Q: What does DFT-HSE06 give for tetragonal Zr<sub>2</sub>Ti<sub>2</sub>IrCu [P4/mmm, No. 123]?
A: The theoretical band gap is 0.00 eV.

Q: What does PBEsol+DMFT give for monoclinic HfMoSnS<sub>6</sub> [Cm, No. 8]?
A: The theoretical band gap is 0.00 eV.

Q: What does DFT-HSE06 give for monoclinic Mg<sub>2</sub>Ru<sub>3</sub>O<sub>8</sub> [C2/m, No. 12] (remark: doubtful)?
A: The theoretical band gap is 0.61 eV.

Q: What does DFT-r2SCAN give for cubic PuTl<sub>3</sub> [Pm-3m, No. 221] (+1.5% biaxial strain in the (111) plane)?
A: The theoretical band gap is 0.00 eV.

As measured, unstrained NiWO4 (wolframite, P2/c) has a band gap of 2.97 eV.
Task: estimate the DFT-PBEsol result for wolframite-type NiWO<sub>4</sub> (-1% biaxial strain in the (010) plane).
Answer: theoretical band gap 0.30 eV

Task: estimate the evGW0@r2SCAN result for rhombohedral AgCN [R3m, No. 160] (+1% biaxial strain in the (11-20) plane).
Answer: theoretical band gap 6.23 eV

Q: What does DFT-r2SCAN give for orthorhombic AuZnGa<sub>2</sub> [Cmcm, No. 63]?
A: The theoretical band gap is 0.00 eV.

Task: estimate the r2SCANh result for orthorhombic ordered Cd<sub>0.75</sub>Mg<sub>0.25</sub>S<sub>0.75</sub>Se<sub>0.25</sub> [Amm2, No. 38].
Answer: theoretical band gap 2.29 eV

Task: estimate the DFT-HSE06 result for orthorhombic ordered Zn<sub>0.75</sub>Hg<sub>0.25</sub>S [Pmm2, No. 25].
Answer: theoretical band gap 2.26 eV

Task: estimate the vdW-DF-C09 result for monoclinic Co<sub>2</sub>BiAsS<sub>2</sub> [P2<sub>1</sub>, No. 4] (on the lattice of Ir2BiAsS2).
Answer: theoretical band gap 0.18 eV

Q: What does B1WC give for monoclinic Ba<sub>2</sub>LaNbO<sub>6</sub> [C2/m, No. 12] (-1.5% uniaxial strain along [010])?
A: The theoretical band gap is 4.52 eV.

Q: What does DFT-HSE06 give for hexagonal Hf<sub>2</sub>S [P6<sub>3</sub>/mmc, No. 194] (-1.6% uniaxial strain along [1-100])?
A: The theoretical band gap is 0.00 eV.

Task: estimate the DFT-HSE06 result for monoclinic MgSnN<sub>2</sub>O<sub>8</sub> [C2/m, No. 12].
Answer: theoretical band gap 4.04 eV

Q: What does DD-PBE0 give for rhombohedral CGa<sub>4</sub>Cl<sub>6</sub>O [R3m, No. 160]?
A: The theoretical band gap is 4.29 eV.

Task: estimate the PBEsol+U result for trigonal MnNiSe<sub>2</sub>O<sub>8</sub> [P-3m1, No. 164] (remark: not the ground state).
Answer: theoretical band gap 2.43 eV

Task: estimate the DFT-PBEsol result for tetragonal Ca<sub>3</sub>Sc<sub>2</sub>O<sub>7</sub> [I4/mmm, No. 139].
Answer: theoretical band gap 0.00 eV

In the lab, AgInTe2 (I-42d) shows a band gap of 1.04 eV.
Task: estimate the DFT-HSE06 result for tetragonal AgInTe<sub>2</sub> [P-4m2, No. 115].
Answer: theoretical band gap 0.67 eV

Task: estimate the LAK result for In2HfBr2I4 [C2/m] (+3% biaxial strain in the (100) plane).
Answer: theoretical band gap 2.45 eV

When SiSe2 (phase not stated) is measured, the band gap is 2.4 eV.
Q: What does SCAN0 give for orthorhombic SiSe<sub>2</sub> [Ibam, No. 72]?
A: The theoretical band gap is 3.81 eV.

Task: estimate the DD-r2SCANH result for monoclinic BaMg<sub>2</sub>Si<sub>2</sub>O<sub>7</sub> [C2/c, No. 15] (+2% uniaxial strain along [100], other dimensions held).
Answer: theoretical band gap 8.48 eV

Task: estimate the evGW0@r2SCAN result for Ag2ZnGeS2Se2 [Fmm2, No. 42].
Answer: theoretical band gap 1.08 eV

Q: What does DFT-r2SCAN give for orthorhombic ordered Na<sub>0.75</sub>Li<sub>0.25</sub>O [Amm2, No. 38] (remark: doubtful: it relaxed to a cell whose proportions differ from the given one's by over 8%)?
A: The theoretical band gap is 3.12 eV.

Q: What does DFT-PBEsol give for rhombohedral LiBi<sub>2</sub>NbO<sub>6</sub> [R3, No. 146]?
A: The theoretical band gap is 2.96 eV.

Q: What does RS-DDH give for Zr2N2O [Cmc21] (on the lattice of Ti2N2O)?
A: The theoretical band gap is 1.63 eV.

Task: estimate the HSE12s result for triclinic ordered Al<sub>0.5</sub>Ga<sub>1.5</sub>Ge<sub>2</sub>O<sub>7</sub> [P1, No. 1].
Answer: theoretical band gap 5.33 eV

Q: What does DFT-HSE06 give for ScTaMoIr [F-43m]?
A: The theoretical band gap is 0.00 eV.

When unstrained FeAl (Pm-3m) is measured, the band gap is 0 eV (metallic, no gap).
Task: estimate the DFT (LDA) result for FeAl [Pm-3m] (+1.6% biaxial strain in the (111) plane).
Answer: theoretical band gap 0.00 eV

Task: estimate the PBEsol+DMFT result for intermetallic MnCuCo4Sn2 [P4/mmm, No. 123].
Answer: theoretical band gap 0.00 eV

Task: estimate the PBE0 result for triclinic CuMnO<sub>2</sub> [P-1, No. 2].
Answer: theoretical band gap 2.82 eV

Task: estimate the DFT (LDA) result for tetragonal ordered Y<sub>2</sub>Sn<sub>0.5</sub>Si<sub>0.5</sub>S [I-4m2, No. 119].
Answer: theoretical band gap 0.00 eV

Task: estimate the CAM-B3LYP result for rhombohedral Hf<sub>2</sub>ZrSe<sub>6</sub> [R-3, No. 148].
Answer: theoretical band gap 3.65 eV

Q: What does PBEsol+SOC give for Hf2WPt [P4/mmm]?
A: The theoretical band gap is 0.00 eV.